tetragonal Ca5AuZn4(110) surface in #123, thickness t = 10.2 Å
functional: SG4
electronic DOS in a window of about ±0.2 eV centered on the Fermi energy: 0.847 states/eV per atom

TiCoAl in Cmcm
functional: r²SCAN
unit-cell parameter a: 3.880 Å
unit-cell parameter b: 10.38 Å
c-axis lattice parameter: 4.010 Å

monoclinic In2Al5P2As5 in #8, neutral phosphorus antisite on the indium site (next to 4 As), 42-atom supercell
functional: HSE
calculated largest gap near EF: 0.839 eV
calculated occupied-unoccupied gap: 0.802 eV

FrTl2Cl3 in I4/mmm, (100) surface, 7.0 Å film
functional: mBEEF
E_vac − E_CBM: 2.7 eV

tetragonal ZrTi2V2N5 in #139
functional: PET-OMat-S (machine-learned potential)
elastic stiffness c44: 106.9 GPa
Poisson's ratio νH in the Hill approximation: 0.260
isotropic aggregate VP: 8.448 km s⁻¹
polycrystalline transverse sound velocity: 4.808 km s⁻¹
Debye temperature derived from elastic moduli: 740.1 K

tetragonal TaMo(110) surface in #139, thickness t = 8.0 Å
functional: EAM (force field)
surface energy σ: 2.5 J/m2

InAl5 in P4/mmm, neutral In-on-Al antisite (site 3 of 3), 54-atom cell, In-rich
functional: r²SCAN
formation energy E_f: 0.5 eV

SnGeSeTe in R3m, (11-20) surface, 4.2 Å film
functional: r²SCAN
valence band maximum below the vacuum level: 4.9 eV

orthorhombic Cu2SiS3(100) surface in #36, thickness t = 16.2 Å
functional: GGA-PBEsol
surface energy σ: 0.3 J/m2

ilmenite-type CaSnO3(10-11) surface, thickness t = 18.2 Å
functional: HSE
valence band maximum below the vacuum level: 6.0 eV
experiment: CaSnO3 (Pnma): ionisation energy 8.305 eV (film, 12 nm, in situ UPS)

hexagonal Zr3Ir2RhGa3(10-10) surface in #189, thickness t = 18.6 Å
functional: rev-vdW-DF2
remark: doubtful: it includes the strain energy of another functional's geometry
surface energy σ: 2.3 J/m2

rhombohedral LaCuO3 in #167, neutral copper vacancy, 40-atom supercell
functional: PBEsol+U
electronic DOS in a window of about ±0.4 eV centered on the Fermi energy: 0.268 states/eV per atom

Sc2GaSn3, (001) film, about 8 Å thick (on the ordered crystal's own axes), with Ge for the outermost Sn
functional: HSE
vacuum work function: 4.1 eV

IrPtNi4Al6 in P1
functional: rMS-RPBEl
electronic DOS in a window of about ±0.4 eV centered on the Fermi energy: 0.381 states/eV per atom

tetragonal V2Ir3Zn in #123
functional: PET-OMat-S (machine-learned potential)
mean atomic volume: 14 Å^3/atom

tetragonal VW4Si3(101) surface in #140, thickness t = 10.7 Å
functional: r2SCAN+SOC
vacuum work function: 4.5 eV

monoclinic RuNi4Al5(100) surface in #12, thickness t = 17.8 Å
functional: HISS
remark: doubtful: it includes the strain energy of another functional's geometry
surface energy σ: 2.1 J/m2

tetragonal Ba2ScPd4Sn3 in #115, neutral scandium antisite on the palladium site (site 3 of 3), 30-atom supercell
functional: GGA-PBEsol
electronic DOS in a window of about ±0.4 eV centered on the Fermi energy: 0.660 states/eV per atom

MgLa2PtO6 in P21/c, (010) surface, 5.6 Å film
functional: r²SCAN
surface energy σ: 1.6 J/m2

triclinic Ag2PdCoF6(110) surface in #2, thickness t = 6.4 Å
functional: GGA-PBEsol
mean nearest-neighbour (NN) spacing: 1.999 Å
film thickness (nucleus to nucleus): 5.940 Å
shortest interatomic distance: 1.804 Å

hexagonal Cu2Si in #189
functional: GGA-PBEsol
lowest ω_opt(Γ) (< 0 if imaginary): 87.24 cm⁻¹

monoclinic KAuCdS2(010) surface in #13, thickness t = 16.0 Å
functional: r²SCAN
valence band maximum below the vacuum level: 5.1 eV

orthorhombic NbRhNi2 in #59
functional: GGA-PBEsol
electronic DOS in a window of about ±0.2 eV centered on the Fermi energy: 0.474 states/eV per atom

rhombohedral ordered Zr0.5Ti0.5As in #160
functional: PET-OMat-S (machine-learned potential)
bulk modulus: 117 GPa

Ba3CoTa2O9 in P-3m1, Zr substituting for Ta, 1 in 4
functional: GGA-PBEsol
electronic DOS in a window of about ±0.4 eV centered on the Fermi energy: 0.260 states/eV per atom
spin polarization near EF: -88.29 %
net spin magnetisation per cell: 7 Bohr magnetons
maximum atom-resolved spin moment: 2.781 Bohr magnetons

hexagonal Mg14YSn in #187, neutral magnesium vacancy (next to 12 Mg), 32-atom supercell
functional: r²SCAN
mean radial displacement of the defect's first coordination shell (positive outward): -0.024 Å
maximum change in position of a host atom: 0.091 Å

CuO2Br, (11-20) film, about 9 Å thick (on the ordered crystal's own axes)
functional: rVV10
electronic DOS in a window of about ±0.2 eV centered on the Fermi energy: 0.730 states/eV per atom
spin polarization near EF: -8.86 %
maximum atom-resolved spin moment: 0.320 Bohr magnetons

rhombohedral LaAlO3 in #167, zinc replacing aluminum, 1 of 14 replaced
functional: HSE
remark: doubtful: it includes the strain energy of another functional's geometry
substitution energy E_sub: 7.4 eV

Y2Al3Si2 in C2/m, (100) surface, 14.9 Å film
functional: GGA-PBEsol
electronic DOS in a window of about ±0.2 eV centered on the Fermi energy: 0.460 states/eV per atom

CuAl2-type FeSn2
functional: PBEsol+DMFT
remark: not the ground state
largest long-lived d-shell local moment in the paramagnetic state: 1.456 Bohr magnetons
maximum instantaneous local moment of a d shell: 2.152 Bohr magnetons

monoclinic HfTa6Mo2 in #12
functional: PET-OMAD-S (machine-learned potential)
bulk modulus: 176 GPa

monoclinic HfV2O6 in #12, aluminum replacing vanadium, 1 of 6 replaced
functional: EV93
net spin magnetisation per cell: 3.997 Bohr magnetons
maximum atom-resolved spin moment: 0.976 Bohr magnetons